Computed values

compound & symmetry & case & functional & remark & result & experiment \\
\hline
MoS3 & Imma & - & DFT (PBEsol) & - & a 6.775 angstrom; b lattice parameter 8.038 angstrom; c 5.456 angstrom & - \\
In₃P₂As (112̄0) surface & P3m1 & 4.3 Å thick layer & B3LYP & - & calculated E_gap 2.73 eV & - \\
silicon diselenide & P3₁21 & - & DFT (PBEsol) & - & static k value 11.4 & - \\
hafnium oxide & - & (100) film, approximately 8 Å thick, with Se on the outermost O sites & DFT (PBEsol) & - & average nearest-neighbour interatomic distance 2.139 angstrom; thickness d from the bottommost to the topmost atom 8.571 angstrom; nearest-neighbour distance from a substitution site to the rest of the slab 2.522 angstrom & - \\
zinc silicate (010) surface & Pbam & 4.7 Å thick layer & DFT (PBEsol) & - & CBM depth below vacuum 3.42 eV & - \\
ordered Hf₀.₅Zr₀.₅N (112̄0) surface & P6̄m2 & 6.3 Å thick layer & DFT (PBEsol) & - & DOS near E_F (about ±0.2 eV) 0.581 states/eV per atom & - \\
In₂NAs (112̄0) surface & R3m & 5.8 Å thick layer & PW91 & - & valence band maximum below the vacuum level 4.80 eV & - \\
TiWO₅ (100) surface & Pmn2₁ & 7.6 Å thick layer & r2SCAN meta-GGA & - & CBM depth below vacuum 4.68 eV & - \\
Ni₃Cl₅Br & Cm & - & rev-vdW-DF2 & - & mean atomic volume 20.1 A^3/atom & - \\
ordered Sn₀.₅Ge₀.₅F₂ & P2₁ & sheet, 1-layer slab & rVV10 & - & hole eff. mass (directional harmonic avg.) 2.292 m_e & - \\
MoSi2-type Au₂Al (110) surface & - & 11.7 Å thick layer & DFT-LDA & - & average nearest-neighbour interatomic distance 2.708 angstrom; vertical distance between the film's topmost and bottommost nuclei 9.426 angstrom; minimum nearest-neighbour distance 2.703 angstrom & - \\
ordered W₀.₅Mo₀.₅Si₂ & Imma & Ga substituting for Si (next to 3 Mo, 5 Si and 2 W), 1/24 substitution & DFT (PBEsol) & - & a 4.520 angstrom; b lattice parameter 7.853 angstrom; c 9.043 angstrom; avg. dopant–NN distance (10 neighbors) 2.636 angstrom; atomic volume change ΔΩ/Ω_0 0.450 % & - \\
TiMoS₂Te₂ & P3m1 & - & DFT-LDA & - & DOS near E_F (about ±0.4 eV) 0.468 states/eV per atom & - \\
ordered MgS₀.₈Se₀.₂ & I4̄m2 & P substituting for S (site 2 of 2), with 25% phosphorus & PBE0 & doubtful & total spin magnetic moment of the cell 0.333 μ_B; maximum local spin moment 0.164 μ_B & - \\
MgCd₂Cl₆ & P3̄1m & sheet, 1-layer slab & PBE+D3(BJ) & - & electron effective mass 0.49 m_e & - \\
ordered Sn₀.₅Ge₀.₅O₂ (100) surface & Cmmm & 9.7 Å thick layer & DFT (PBEsol) & - & average nearest-neighbour interatomic distance 1.910 angstrom; vertical distance between the film's topmost and bottommost nuclei 9.166 angstrom; minimum nearest-neighbour distance 1.805 angstrom & - \\
ordered In₀.₅Ga₀.₅Sb & P3m1 & - & DFT (PBEsol) & - & bulk modulus B 46 GPa & - \\
Hf3ZrSe8 & P2/m & - & PBE+D3(BJ) & - & mean atomic volume 24.2 A^3/atom & - \\
KTlBr₂ (112̄0) surface & P3̄m1 & 4.5 Å thick layer & DFT (PBEsol) & - & average nearest-neighbour interatomic distance 3.074 angstrom; vertical distance between the film's topmost and bottommost nuclei 2.137 angstrom; minimum nearest-neighbour distance 3.053 angstrom & - \\
CsLi₂Cl₃ (110) surface & Cmcm & 7.3 Å thick layer & DFT (PBEsol) & - & average nearest-neighbour interatomic distance 2.490 angstrom; vertical distance between the film's topmost and bottommost nuclei 5.937 angstrom; minimum nearest-neighbour distance 2.259 angstrom & - \\
Ge₃C & P6₃mc & neutral Ge-on-C antisite defect, supercell size: 32 atoms & DFT (PBEsol) & - & DOS near E_F (about ±0.4 eV) 0.167 states/eV per atom & - \\
MnP-type palladium monosilicide (001) surface & Pnma & 6.1 Å thick layer & PET-OMat-S (machine-learned potential) & - & surface formation energy 1.33 J/m² & - \\
antimony telluride & R3̄m & sheet, layer count 3 & PBE+D3(BJ) & - & valence band maximum below the vacuum level 4.56 eV & - \\
Ba₂BiTaO₆ & Pm & neutral H interstitial, supercell size: 30 atoms & DFT (PBE) & - & displacement d_max of the most displaced host atom 0.660 angstrom & - \\
ordered Ge₀.₂Si₀.₈ & C2/m & neutral Si vacancy defect (site 2 of 4), 30-atom cell, Si-rich growth conditions & DFT-LDA & doubtful: it includes the strain energy of another functional's geometry & formation energy 3.50 eV & - \\
BaSrF2I2 & P21/m & - & HSE06@PBE & - & calculated smallest direct gap 5.075 eV & - \\
WMoS₂Se₂ & Pm & - & GFN1-xTB (tight binding) & doubtful: it relaxed to a cell whose proportions differ from the given one's by over 8% & calculated largest energy gap near the Fermi level 1.031 eV; calculated gap between the highest occupied and lowest unoccupied levels 1.031 eV & WMoS2Se2 (alloy, P63/mmc): optical gap 1.74 eV (nanostructure, UV-Vis absorbance) \\
AgO₄I (100) surface & I4̄2m & 5.2 Å thick layer & RPBE & - & CBM depth below vacuum 5.57 eV & - \\
LiI & Fm-3m & (110) surface, 12.8 Å film & DFT (PBEsol) & - & valence band maximum below the vacuum level 5.79 eV & LiI (Fm-3m): ionisation energy 7.3 eV (photoemission threshold) \\
Ca₃La₃CdPb & R3̄m & - & r2SCAN meta-GGA & - & single-crystal elastic constant C33 61.76 GPa; single-crystal elastic constant C44 19.37 GPa; Poisson's ratio (Hill) 0.246; aggregate compressional wave velocity V_P 3.226 km s⁻¹; shear sound speed (polycrystalline) 1.873 km s⁻¹; θ_D from the mean sound velocity 192.9 K & - \\
palladium diselenide (010) surface & Pa3̄ & 6.4 Å thick layer & DFT (PBEsol) & - & calculated E_gap 0.00 eV & bulk PdSe2 (layered pentagonal, Pbca): band gap 0.5 eV (optical transmission and reflection) \\
rock salt tin monophosphide & Fm3̄m & Ge substituting for P, 1/16 substitution & DFT (PBEsol) & - & a 5.520 angstrom; avg. dopant–NN distance (6 neighbors) 2.790 angstrom; atomic volume change ΔΩ/Ω_0 0.432 % & - \\